First-principles data

GGA-PBEsol run on FeMnSSe (R3m, #160) finished: density of states within about 0.2 eV of the Fermi energy = 0.490 states/eV per atom, mean Fermi velocity ⟨vF⟩ = 3.086 10⁵ m/s, spin polarization ratio near the Fermi energy = 46.76 %, maximum local spin moment = 3.332 Bohr magnetons
GW (G₀W₀@PBE) run on ScPbPBr2 (P-6m2) finished: calculated Eg^dir = 1.607 eV
GGA-PBEsol run on ZrSnS4, two-dimensional (2D) nanosheet, -0.5% biaxial strain in its plane finished: valence band maximum below the vacuum level = 6.5 eV
r²SCAN+D3(BJ) run on α-stannous oxide (remark: doubtful: so small a gap may close between the k-points) finished: calculated band gap = 0.1 eV [lab value: band gap = 0.7 eV]
PET-OMat-S (machine-learned potential) run on HfMo2N3 (P6_3/mmc, #194), +2% biaxial strain in the (11-20) plane finished: cell volume per atom = 11 Å3/atom
GGA-PBEsol run on ordered Hf0.5Zr0.5 (P-6m2, #187), -4.5% biaxial strain in the (0001) plane finished: calculated band gap = 0.0 eV
GGA-PBEsol run on Mn5FeSn2 (Amm2, #38), at 5 GPa finished: cell length a = 4.189 Å, cell parameter along the b axis = 5.317 Å, c lattice constant = 9.200 Å, crystallographic density Dx = 9.205 g/cm^3, average nearest-neighbor distance ⟨dNN⟩ = 2.471 Å, shortest Sn–neighbor distance in the first coordination shell = 2.658 Å
GGA-PBEsol run on MnGeO3 (R3c), at 10 GPa (remark: not the ground state) finished: net magnetic moment μ = 1.0 μB/atom
GGA-PBEsol run on AlTaSe2Te2, two-dimensional (2D) nanosheet, -3% uniaxial strain along a shortest lattice vector (remark: doubtful) finished: strain energy per atom = 6.129 meV atom⁻¹
Stillinger-Weber (force field) run on wurtzite zinc(II) selenide (P6_3mc, #186) finished: polycrystalline shear modulus in the Voigt-Reuss-Hill approximation = 27.08 GPa, isotropic Young's modulus in the Voigt–Reuss–Hill (VRH) scheme = 71.02 GPa, C11 = 100.5 GPa, C12 = 45.30 GPa, C13 = 42.39 GPa, C33 = 103.1 GPa [lab value: ZnSe (F-43m): shear modulus = 29.1 GPa; ZnSe (cubic, F-43m): Young's modulus = 67.2 GPa]
GGA-PBE run on ordered ZnS0.5Te0.5 (P-4m2, #115), -1% biaxial strain in the (001) plane finished: calculated Eg^dir = 0.873 eV
PBE0 run on HfSiC2 (P63mc) finished: calculated Eg^dir = 2.506 eV